DFT results

According to GFN1-xTB (tight binding), Al4PAs3 [P3m1] has a lowest optical phonon at the zone centre (negative if imaginary) of 40.38 cm⁻¹.

According to LDA, In2GaAlO6 [R3] (remark: doubtful: it includes the strain energy of another functional's geometry) has an energy of formation of -2.2 eV/atom.

At the PET-MAD-S 1.6 (machine-learned potential) level, Al₂Ta₃C₅ [C2/m, monoclinic] shows a shear modulus (Hill average) of 196.1 GPa, a Young's modulus (Hill average) of 475.8 GPa, a Poisson's ratio (Hill average) of 0.213, a longitudinal speed of sound in a polycrystal of 7.208 km/s, a transverse speed of sound in a polycrystal of 4.351 km/s and an elastic Debye temperature of 653.4 K.

At the LDA level, MnNiS₂ [R3m, rhombohedral] (remark: not the ground state) shows a computed band gap of 0.0 eV.

According to MACE-MPA-0 (machine-learned potential), TiBiRu2O6 [R3] (+3% biaxial strain in the (11-20) plane, other dimensions held) has an energy relative to the unstrained cell of 23.36 meV/atom and a mean in-plane stress, positive in tension of 9.809 GPa.

As measured, HfSe2 (1T octahedral layered, P-3m1) has a band gap of 1.13 eV. According to PW91, hafnium diselenide (HfSe₂) [P4₂/nmc, tetragonal] has a computed band gap of 0.2 eV.

At the SevenNet-0 (machine-learned potential) level, AlInO3 [R-3c] shows a bulk modulus of 172 GPa.

At the PBE level, SnC₂O₆ [C222, orthorhombic] shows an energy of formation of -0.8 eV/atom.

In the lab, unstrained Cu2S (P43212) shows a volume of 15.02 Å³/atom (diffraction). According to r2SCAN+D3(BJ)-ATM, Cu2S [P43212] (-1% uniaxial strain along [110]) has a volume of 14 Å³/atom.

At the PET-OMat-S (machine-learned potential) level, Fe₃CoPd₂ [P3m1, trigonal] (remark: without LO-TO splitting) shows a top optical phonon of 250 cm-1.

At the AM05 level, CoPd₂NiGe₄ [Pm, monoclinic] (uniaxial strain ε = +0.75% along [001]) shows a density of states within about 0.2 eV of the Fermi level of 0.311 states/eV per atom.

According to PET-OMat-S (machine-learned potential), CuMnSb [I4̄m2, tetragonal] (uniaxial strain ε = +2% along [110]) has a volume of 19 Å³/atom.

According to PBE+D3(BJ), antimony sulfoiodide (SbSI) [Pnma, orthorhombic] (uniaxial strain ε = +0.75% along [001]) (remark: doubtful) has a hole mass (harmonic mean over directions) of 0.596 m_e.

At the LDA level, TiSiC₂ [R3m, rhombohedral] (+2% [0001] uniaxial strain, lateral dimensions fixed) shows a computed band gap of 1.2 eV.

In experiments on unstrained CdF2 (Fm-3m), the density is 6.33 g/cm³ (298 K). At the PBEsol level, cadmium fluoride (CdF₂) [P4₂/mnm, tetragonal] ((001)-plane biaxial strain: -2.4%) shows a lattice constant a of 4.997 Å, a lattice constant c of 3.603 Å, a density of 5.551 g/cm³, a mean distance to the nearest neighbour of 2.186 Å, a shortest distance from Cd to its first shell of neighbours of 2.186 Å and a longest distance from Cd to its first shell of neighbours of 2.250 Å.

According to PBEsol, MgCdSSe [Pmm2, orthorhombic] has a lattice constant a of 4.163 Å, a lattice constant b of 4.170 Å, a lattice constant c of 5.825 Å, a density of 4.068 g/cm³, a mean distance to the nearest neighbour of 2.505 Å and a shortest distance from Se to its first shell of neighbours of 2.558 Å.

In the lab, LuS (Fm-3m) shows a formation enthalpy of -416.6 kJ/mol (powder, 298 K, Knudsen effusion mass spectrometry with Gibbs-Duhem integration). According to revPBE, lutetium monosulfide (LuS) [F4̄3m, cubic] (remark: doubtful: it includes the strain energy of another functional's geometry) has an energy of formation of -1.4 eV/atom.

According to GFN1-xTB (tight binding), Ga₄P₂AsSb [Cm, monoclinic] has a bulk modulus of 62 GPa.

In experiments on CaTe (Fm-3m), the optical gap is 4.1 eV. According to HSEsol, B1 calcium telluride has a computed band gap of 2.2 eV.

According to MACE-MPA-0 (machine-learned potential), Li2RhAl [F-43m] (+3.6% uniaxial strain along [110]) has an energy relative to the unstrained cell of 6.222 meV/atom and a uniaxial stress, positive in tension of 4.133 GPa.

According to PBE, LaYAl₂O₆ [R32, rhombohedral] (uniaxial strain ε = +2% along [0001]) has an energy relative to the unstrained cell of 4.187 meV/atom and a uniaxial stress, positive in tension of 6.239 GPa.

At the WC level, CaFeO₂ [P4/mmm, tetragonal] shows a net moment of 0.8 μB/atom.

At the LAK level, Ruddlesden-Popper Sr₂HfO₄ [I4/mmm, tetragonal] shows a computed smallest direct gap of 4.647 eV.

At the PET-OMat-S (machine-learned potential) level, Heusler MnFe₂Al (remark: not the ground state) shows a volume of 11 Å³/atom.